Simulation summary

PBE0 gives hexagonal In3Lu5 (P63/mcm) a volume of 27 Å³/atom.
revPBE+D3 predicts that siderite (FeCO3) (R-3c) (remark: D3 may have made this false; of the electrons alone, at long wavelengths) has a refractive index of 2.56 and a birefringence of 0.171. Measurements on FeCO3 (R-3c) find a refractive index of 1.789 (calcite type, geometric mean of ordinary (twice) and extraordinary indices) and a size of the birefringence of 0.24 (siderite, at 589 nm).
B3LYP predicts that double perovskite WMgBa2O6 (Fm-3m) has a highest phonon at Γ with LO-TO splitting of 803 cm⁻¹.
rVV10 predicts that hexagonal Er (P63/mmc) has a volume of 31 Å³/atom. Experiment gives Er (P63/mmc) a volume of 30.50 Å³/atom (43 K, diffraction).
HSE06 hybrid DFT gives kagome Sn2Fe3 (R-3m) a spin moment of Fe of 3.04 μB. Experimentally, it has an ordered moment of 2.1 μB (single crystal, for Fe, 5 K, saturation magnetization per Fe).
DFT (PBE) predicts that löllingite-type RuAs2 has a lattice constant a of 5.487 Å, a lattice constant b of 6.241 Å and a lattice constant c of 3.011 Å. In the lab, RuAs2 (Pnnm) shows a = 5.41, b = 6.17 Å (on the paper's own axes).
RPBE gives half-Heusler CoZrSb a volume of 19 Å³/atom.
r2SCAN meta-GGA gives monoclinic EuPO4 (P21/c) a cohesive energy of 5.79 eV per atom.
DFT (PBEsol) gives antifluorite Li2Te a theoretical least direct gap of 3.11 eV.
HSE06, Reuss's bound, as under hydrostatic pressure predicts that Rb2CuCl4 (Cmce) has a bulk modulus of 12 GPa.
revPBE predicts that tetragonal WSrO4 (remark: without LO-TO splitting) has a highest zone-center phonon frequency of 893 cm-1. In experiments on it, the highest zone-centre phonon is 921 cm⁻¹ (room-temperature Raman scattering).
optB86b-vdW gives L12 Al3Sc an isotropic shear modulus of 71.2 GPa, an isotropic Young's modulus of 168 GPa, an isotropic Poisson's ratio of 0.183, an elastic constant C11 of 184 GPa, an elastic constant C12 of 40.8 GPa and an elastic constant C13 of 40.8 GPa. Experimentally, it has a shear modulus of 68 GPa, a Young's modulus of 166 GPa (L1_2, 298 K) and a Poisson's ratio of 0.201.
DFT (PBEsol) gives cubic Eu3S4 (I-43d) a volume of 21 Å³/atom. As measured, it has a volume of 20.52 Å³/atom (diffraction).
HSEsol gives cubic Yb (Fm-3m) a volume of 40 Å³/atom. As measured, Yb (P63/mmc) has a volume of 41.63 Å³/atom (diffraction).
r2SCAN+rVV10 gives perovskite TiYO3 (Pnma) a lattice constant a of 5.701 Å, a lattice constant b of 7.571 Å and a lattice constant c of 5.288 Å. Measurements on it find a = 5.69, b = 7.583, c = 5.318 Å (orthorhombic perovskite (GdFeO3-type), single crystal, 20 K, Pnma setting, synchrotron single-crystal X-ray diffraction, on the paper's own axes).
G0W0@r2SCAN predicts that monoclinic SrHI3O9 (P21/c) (using the r²SCAN-relaxed structure) has a theoretical least direct gap of 5.35 eV.
BLYP gives wurtzite CdS (P63mc) a highest phonon at Γ with LO-TO splitting of 266 cm⁻¹. In the lab, CdS (P63mc) shows a zone-centre LO phonon of 304 cm⁻¹ (wurtzite).
HSE06 hybrid DFT predicts that tetragonal YB4 (P4/mbm) has a lattice constant a of 7.080 Å and a lattice constant c of 4.008 Å. Experimentally, it has a = 7.11, c = 4.019 Å (tetragonal).
HSE06+D3 predicts that monoclinic AsSeI (P21/c) has a formation energy of -0.2 eV/atom.
SCAN predicts that tetragonal Ta5Si3 has a formation energy of -0.6 eV/atom. In the lab, Ta5Si3 (I4/mcm) shows a formation enthalpy of -76 kcal/mol, or -0.412 eV/atom (298 K).
MS2 gives skutterudite RhSb3 an isotropic shear modulus of 58.0 GPa, an isotropic Young's modulus of 146 GPa, an isotropic Poisson's ratio of 0.257, an elastic constant C11 of 195 GPa, an elastic constant C12 of 52.2 GPa and an elastic constant C13 of 52.2 GPa.
rev-vdW-DF2 predicts that rhombohedral CoCO3 (R-3c) has a lattice constant a of 4.659 Å and a lattice constant c of 14.777 Å. In the lab, it shows a = 4.66, c = 14.979 Å (calcite structure, powder, 300 K, energy-dispersive XRD).
DFT-LDA gives elpasolite AgCs2SbCl6 a lattice constant a of 10.383 Å. Measurements on it find a = 10.664 Å (213 K, diffraction).
DFT (PBE) predicts that L12 PdAu3 (Pm-3m) has a formation energy of -0.1 eV/atom. Measurements on PdAu3 (alloy, Fm-3m) find a formation enthalpy of -32 kJ/mol, or -0.082 eV/atom (298 K, direct reaction calorimetry).